Computed values

When iron(II) selenate (space group Cmcm) is calculated with PBEsol (remark: not the ground state), the a-axis length is 6.407 Å, the lattice constant b is 6.960 Å, the c-axis lattice parameter is 5.839 Å, the ρ is 5.072 g cm⁻³ and the mean distance to the closest neighbouring atom is 1.784 Å.
When NiFe (space group R-3m) (+1.5% biaxial strain in the (0001) plane) is calculated with PBEsol, the a-axis length is 2.506 Å, the c-axis lattice parameter is 12.11 Å, the ρ is 8.662 g cm⁻³, the mean distance to the closest neighbouring atom is 2.484 Å, the minimum first-shell distance around Fe is 2.484 Å and the maximum first-shell bond length around iron is 2.506 Å. In experiments on unstrained NiFe (tetrataenite, P4/mmm), the density is 8.28 g/cm³.
We ran PBE on WTiV2O8 (space group C2/m) (+1.5% uniaxial strain along [100]) and found that its a-axis length is 9.511 Å, its lattice constant b is 5.851 Å, its c-axis lattice parameter is 4.636 Å, its ρ is 5.943 g cm⁻³, its mean distance to the closest neighbouring atom is 1.958 Å and its minimum first-shell distance around V is 1.956 Å.
When Mn3B2HfO8 (space group Pmc2_1) is calculated with PBE+U, the a-axis length is 3.380 Å, the lattice constant b is 9.437 Å and the c-axis lattice parameter is 9.888 Å.
When cupric oxide (space group P4_2/mmc) (-3% biaxial strain in the (001) plane) is calculated with PBE, the a-axis length is 2.857 Å, the c-axis lattice parameter is 5.287 Å, the ρ is 6.122 g cm⁻³, the mean distance to the closest neighbouring atom is 1.946 Å, the minimum first-shell distance around Cu is 1.946 Å and the maximum first-shell bond length around copper is 1.946 Å. As measured, unstrained CuO (monoclinic, C2/c) has a density of 6.4 g/cm³ (298 K).
When beta-quartz germanium dioxide (space group P6_222) (at 6 GPa) is calculated with PBE, the a-axis length is 5.252 Å and the ρ is 3.627 g cm⁻³. In the lab, GeO2 (phase not stated) at ambient pressure shows a density of 4.228 g/cm³ (298 K).
We ran PBE on Cr3Ge (space group Pm-3n) and found that its a-axis length is 4.585 Å, its ρ is 7.877 g cm⁻³, its mean distance to the closest neighbouring atom is 2.360 Å, its minimum first-shell distance around Cr is 2.292 Å and its maximum first-shell bond length around chromium is 2.808 Å. Experimentally, Cr3Ge (Pm-3n) has a = 4.623 Å (β-W type) and a density of 7.28 g/cm³ (cubic).
We ran PBEsol on zirconium nitride (space group P6_3/mmc) (+1% uniaxial strain along [0001]) and found that its a-axis length is 3.157 Å, its c-axis lattice parameter is 5.492 Å, its ρ is 7.374 g cm⁻³, its mean distance to the closest neighbouring atom is 2.282 Å, its minimum first-shell distance around N is 2.282 Å and its maximum first-shell bond length around nitrogen is 2.282 Å. When unstrained ZrN (B1, Fm-3m) is measured, the density is 7.3 g/cm³ (X-ray).
When GdScO3 (space group Pnma) (+3% biaxial strain in the (001) plane) is calculated with PBE, the a-axis length is 5.957 Å, the lattice constant b is 8.266 Å, the c-axis lattice parameter is 5.385 Å, the ρ is 6.268 g cm⁻³, the mean distance to the closest neighbouring atom is 2.157 Å and the minimum first-shell distance around Gd is 2.269 Å. Experimentally, GdScO3 (orthorhombic perovskite, Pnma) has a = 5.481, c = 7.929 Å (Pbnm setting, on the paper's own axes). Experimentally, unstrained GdScO3 (perovskite, Pnma) has a density of 6.638 g/cm³ (from unit-cell volume).
When lead indium niobate (space group Amm2) is calculated with PBE, the a-axis length is 8.151 Å, the lattice constant b is 6.019 Å, the c-axis lattice parameter is 6.165 Å, the ρ is 7.885 g cm⁻³ and the mean distance to the closest neighbouring atom is 2.049 Å.
We ran PBE on ordered Ge0.5Si0.5O2 (space group C2) and found that its a-axis length is 5.045 Å, its lattice constant b is 8.993 Å, its c-axis lattice parameter is 8.533 Å, its ρ is 2.827 g cm⁻³, its mean distance to the closest neighbouring atom is 1.657 Å and its conventional unit-cell parameter β is 91.33 deg.
We ran PBE on TaW3N4 (space group Amm2) (+2% biaxial strain in the (001) plane) and found that its a-axis length is 2.951 Å, its lattice constant b is 5.919 Å, its c-axis lattice parameter is 9.890 Å, its ρ is 15.16 g cm⁻³, its mean distance to the closest neighbouring atom is 2.216 Å and its minimum first-shell distance around N is 2.205 Å.
We ran r²SCAN on Ge2BiSb3Te8 (space group Pm) and found that its a-axis length is 7.394 Å, its lattice constant b is 4.303 Å, its c-axis lattice parameter is 14.09 Å, its ρ is 6.571 g cm⁻³, its mean distance to the closest neighbouring atom is 2.888 Å and its conventional unit-cell parameter β is 101.2 deg.
We ran PBEsol on InAl5Sb6 (space group C222) (+1.2% uniaxial strain along [100]) and found that its a-axis length is 6.299 Å, its lattice constant b is 18.59 Å, its c-axis lattice parameter is 6.201 Å, its ρ is 4.484 g cm⁻³, its mean distance to the closest neighbouring atom is 2.686 Å and its minimum first-shell distance around Al is 2.671 Å.
When ZrTaTi2Si4 (space group Cmmm) (+0.5% uniaxial strain along [100]) is calculated with PBEsol, the a-axis length is 7.382 Å, the lattice constant b is 8.928 Å, the c-axis lattice parameter is 3.744 Å, the ρ is 6.464 g cm⁻³, the mean distance to the closest neighbouring atom is 2.620 Å and the minimum first-shell distance around Ti is 2.632 Å.
When GaAl2As3 (space group P3m1) is calculated with PBEsol, the a-axis length is 4.022 Å, the c-axis lattice parameter is 9.844 Å, the ρ is 4.195 g cm⁻³, the mean distance to the closest neighbouring atom is 2.461 Å, the minimum first-shell distance around Al is 2.459 Å and the maximum first-shell bond length around aluminum is 2.465 Å.
We ran PBEsol on KScHf2O6 (space group Amm2) (at 15 GPa) and found that its a-axis length is 7.972 Å, its lattice constant b is 5.510 Å, its c-axis lattice parameter is 5.664 Å, its ρ is 7.169 g cm⁻³, its mean distance to the closest neighbouring atom is 2.048 Å and its Sc-site bond length averaged over the 5 nearest neighbours is 2.140 Å.
We ran PBEsol on Ni5AuSn2 (space group Amm2) (-1.5% uniaxial strain along [010]) and found that its a-axis length is 4.327 Å, its lattice constant b is 5.399 Å, its c-axis lattice parameter is 9.164 Å, its ρ is 11.29 g cm⁻³, its mean distance to the closest neighbouring atom is 2.572 Å and its minimum first-shell distance around Ni is 2.560 Å.
When BaAuInAs2 (space group P3m1) (+3% uniaxial strain along [0001]) is calculated with PBEsol, the a-axis length is 4.430 Å, the c-axis lattice parameter is 8.130 Å, the ρ is 7.197 g cm⁻³, the mean distance to the closest neighbouring atom is 2.778 Å, the minimum first-shell distance around As is 2.558 Å and the maximum first-shell bond length around arsenic is 2.764 Å.
We ran PBEsol on orthorhombic niobium oxyphosphate (space group Pnma) (+1% uniaxial strain along [100]) and found that its a-axis length is 11.45 Å, its lattice constant b is 5.362 Å, its c-axis lattice parameter is 6.694 Å, its ρ is 3.295 g cm⁻³, its mean distance to the closest neighbouring atom is 1.637 Å and its minimum first-shell distance around P is 1.529 Å. When NbPO5 (Pnma) is measured, a = 11.304, b = 5.316, c = 6.64 Å (diffraction, on the paper's own axes).
We ran r²SCAN on Mg2Cd2ZnHgTe6 (space group C2) (-0.5% biaxial strain in the (100) plane) and found that its a-axis length is 6.500 Å, its lattice constant b is 19.23 Å, its c-axis lattice parameter is 6.428 Å, its ρ is 5.395 g cm⁻³, its mean distance to the closest neighbouring atom is 2.747 Å and its minimum first-shell distance around Cd is 2.822 Å.
When B2NP (space group P3m1) is calculated with PBEsol, the a-axis length is 2.876 Å, the c-axis lattice parameter is 4.854 Å, the ρ is 3.181 g cm⁻³ and the mean distance to the closest neighbouring atom is 1.689 Å.
We ran PBEsol on CoZnTe2 (space group R3m) (-3% uniaxial strain along [1-100]) and found that its a-axis length is 4.060 Å, its c-axis lattice parameter is 20.39 Å, its ρ is 6.356 g cm⁻³, its mean distance to the closest neighbouring atom is 2.491 Å, its minimum first-shell distance around Te is 2.458 Å and its maximum first-shell bond length around tellurium is 2.625 Å.
When Fe3NiB4 (space group Pm) (+0.8% biaxial strain in the (010) plane) is calculated with PBE, the a-axis length is 4.025 Å, the lattice constant b is 2.935 Å, the c-axis lattice parameter is 5.458 Å, the ρ is 6.940 g cm⁻³, the mean distance to the closest neighbouring atom is 1.961 Å and the minimum first-shell distance around Fe is 2.118 Å.